Q: What does r²SCAN+rVV10 with HSE06 band edges give for an orthorhombic Cu₂SnTe₃ (010) contact on cubic ZnGa₂O₄ (110) (remark: this method failed a lab check: a barrier's change between two metals on one substrate)?
A: The electron barrier is 0.582 eV and the hole barrier is 3.84 eV.

In experiments on GaPO4 (P3121), the volume is 12.60 Å³/atom (173 K, diffraction).
Task: estimate the r2SCAN meta-GGA result for GaPO4 (P6222).
Answer: volume 15.1 Å³/atom